DFT results

Measurements on LiCrO2 (R-3m) find an ordered moment of 2.68 μB (for Cr, give or take 0.13).
Task: estimate the r2SCAN+U result for LiCrO2 [P63mc, hexagonal].
Answer: max. atomic moment 2.41 μB, net magnetization 0.00 T and magnetic energy difference ΔE = E_other − EFM (lowest-energy other order) -50 meV per magnetic atom

Task: estimate the r2SCAN+rVV10 result for CsBiTe4 [P4/nbm, tetragonal].
Answer: ΔEf -0.45 eV/atom

Q: What does r2SCAN+rVV10 give for K2NaAu3Bi2 [R3m, rhombohedral]?
A: The bulk elastic modulus is 27 GPa.

When Sr2EuSbO6 (tetragonal) is measured, the density is 6.3 g/cm³.
Task: estimate the r²SCAN result for Sr2EuSbO6 [R-3, rhombohedral].
Answer: crystal density 6.25 g/cm3, energy relative to competing phases 8 meV per atom and atomization energy per atom 5.26 eV/atom

Task: estimate the HSE06+D3 result for AgAu4I5 [I-42m, tetragonal].
Answer: net magnetic moment μ 0.00 μB per atom

Task: estimate the GGA-PBE result for B2 ScIr [Pm-3m, cubic].
Answer: crystal density 11.70 g/cm3, energy relative to competing phases -223 meV per atom, atomization energy per atom 6.75 eV/atom and density of states at the Fermi energy 0.23 per eV per atom

Q: What does r²SCAN give for LaVOS2 [Pnma, orthorhombic] (remark: the magnetic order is undecided)?
A: The net magnetic moment μ is 0.40 μB per atom.

Task: estimate the r²SCAN result for ordered NiSn0.5Ge0.5 [Pmn21, orthorhombic].
Answer: bulk elastic modulus 130 GPa

Task: estimate the r²SCAN result for Rh6Sn4B [P-6m2, hexagonal].
Answer: ΔEf -0.29 eV/atom

Task: estimate the r2SCAN+U+rVV10 result for distorted trirutile CrTa2O6.
Answer: theoretical min. direct gap 0.54 eV

Q: What does GGA-PBE give for NiFeOF3 [Amm2, orthorhombic]?
A: The ΔEf is -1.69 eV/atom.

Q: What does r2SCAN+U give for NiAlCrO4 [P21, monoclinic]?
A: The bulk elastic modulus is 196 GPa.

Task: estimate the r²SCAN result for Ba2CrPaO6 [P4/mbm, tetragonal].
Answer: ΔEf -3.25 eV/atom

Task: estimate the r2SCAN+U result for Fe(HF2)F2 [Cc].
Answer: energy relative to competing phases 49 meV per atom

Task: estimate the PBE linear response, Monte Carlo result for LiNiPd2 [Cmmm, orthorhombic] (transition: Curie).
Answer: Curie temperature from linear response 160 K

Task: estimate the GGA-PBE result for Cu2HgO4 [I41/a, tetragonal].
Answer: net magnetic moment μ 0.00 μB per atom